DFT results

PET-OMat-S (machine-learned potential) gives bcc gold a volume of 18 Å³/atom. In experiments on Au (Fm-3m), the volume is 16.88 Å³/atom (293 K, diffraction).

DFT (r2SCAN) predicts that RbKS₃ (Cmc2₁, no. 36) has a volume of 29 Å³/atom.

PET-OMat-S (machine-learned potential) predicts that LiSi₂N₃ (Cmc2₁, no. 36) has a volume of 10 Å³/atom.

DFT (PBE) predicts that CoCu (P6̄m2, no. 187) has a volume of 12 Å³/atom.

MACE-MPA-0+D3(BJ) (machine-learned potential) gives KNa2TaNb2O9 (Pm) a volume of 13 Å³/atom.

rev-vdW-DF2 gives WSSe (C2/m, no. 12) a volume of 20 Å³/atom.

DFT (LDA) predicts that Na2Bi2Se3S (Imm2) has a volume of 24 Å³/atom.

DFT (PBE) predicts that PtPd (C2/m, no. 12) has a volume of 15 Å³/atom.

MACE-MPA-0 (machine-learned potential) predicts that Ba2BiSbO4Cl2 (Amm2) has a volume of 23 Å³/atom.

DFT (PBEsol) gives ordered Sn₀.₅Ge₀.₅O₂ (Pmn2₁, no. 31) a volume of 11 Å³/atom.

SevenNet-0 (machine-learned potential) gives Cd4SnSiO8 (F-43m) a volume of 13 Å³/atom.

DFT (PBEsol) gives YInN₂ (P3m1, no. 156) a volume of 16 Å³/atom.

PET-OMat-S (machine-learned potential) gives CrGeTe₂ (P3̄m1, no. 164) a volume of 26 Å³/atom.

DFT (PBEsol) gives Na2WO4 (Fd-3m) a volume of 14 Å³/atom. When it is measured, the volume is 13.59 Å³/atom (298 K, diffraction).

DFT (LDA) predicts that Ga3AsP2O12 (C2) has a volume of 13 Å³/atom.

PET-OMAD-S+D3(BJ) (machine-learned potential) predicts that Bi₄Sb₂Te₉ (C2/m, no. 12) has a volume of 31 Å³/atom.